Simulation summary

## Cs2NiRh2S4 (Cmcm)
PET-OMat-S (machine-learned potential) results
S-wave velocity of the polycrystalline material: 1.151 km s⁻¹
Debye temperature from elastic constants: 130.3 K

## PtNi (P213)
hybrid DFT (HSE06) results
volume per atom: 14 Å3/atom

## Sr4N2HBr (R-3m)
DFT (PBEsol) results
formation energy: -1.1 eV/atom

## C6H4Br2S (P21/c), at 0.5 GPa
HSE06+D3 results
length of lattice vector a: 9.595 Å
lattice parameter b: 7.228 Å
lattice constant c: 11.37 Å
density: 2.404 g cm⁻³
average nearest-neighbor distance ⟨dNN⟩: 1.293 Å
shortest C–neighbor distance in the first coordination shell: 1.079 Å
expt.: C6H4Br2S (P21/c): a = 9.684, b = 7.238, c = 11.484 Å (single crystal, 173 K, single-crystal X-ray diffraction, on the paper's own axes)

## Cl4FK2V (P4/mmm)
hybrid DFT (HSE06) results
calculated E_gap: 0.0 eV

## In7P6Sb (Cm)
GFN1-xTB (tight binding) results
volume per atom: 27 Å3/atom

## infinite-layer LaNiO2
OFR2 results
DOS near EF (about ±0.2 eV): 0.245 states/eV per atom
Fermi velocity averaged over the Fermi surface: 4.156 10⁵ m/s
DOS spin polarization near EF: -14.16 %
maximum local spin moment: 0.681 μB

## Ir3Pt2Al5 (P4/mmm), -1% biaxial strain in the (001) plane
OFR2 results
volume per atom: 14 Å3/atom

## NbSe4Te2V2 (P3m1), ↑↓↑↓ spin stacking of (11-20) planes
rev-vdW-DF2 results
DOS near EF (about ±0.4 eV): 0.844 states/eV per atom
maximum local spin moment: 0.318 μB
ΔE with respect to the FM-initialized state: -8.69 meV per V atom

## Ag4CuIn (F-43m)
DFT (PBEsol) results
DOS near EF (about ±0.2 eV): 0.337 states/eV per atom

## PdZn (Pmmn)
hybrid DFT (HSE06) results
DOS near EF (about ±0.2 eV): 0.242 states/eV per atom
Fermi velocity averaged over the Fermi surface: 10.98 10⁵ m/s
Voigt–Reuss–Hill shear modulus: 28.83 GPa
E_VRH: 80.23 GPa
Poisson's ratio (Hill): 0.391
longitudinal wave speed cL in a polycrystal: 4.072 km s⁻¹

## Br2CuFeI2 (P1), +1% (010) biaxial strain
hybrid DFT (HSE06) results
calculated E_gap: 2.0 eV

## TaTiW2 (Fm-3m)
hybrid DFT (HSE06) results
calculated E_gap: 0.0 eV

## CoFeGaTi (F-43m)
MACE-MPA-0 (machine-learned potential) results
Voigt–Reuss–Hill shear modulus: 96.76 GPa
E_VRH: 246.9 GPa
C11: 263.2 GPa
C12: 143.5 GPa
C44: 133.5 GPa
Poisson's ratio (Hill): 0.276

## NScSnTi (P-6m2)
DFT (r2SCAN) results
length of lattice vector a: 3.209 Å
lattice constant c: 13.99 Å
density: 6.002 g cm⁻³
average nearest-neighbor distance ⟨dNN⟩: 2.375 Å

## Ir2LiNaO6 (R3)
LAK results
DOS near EF (about ±0.2 eV): 0.568 states/eV per atom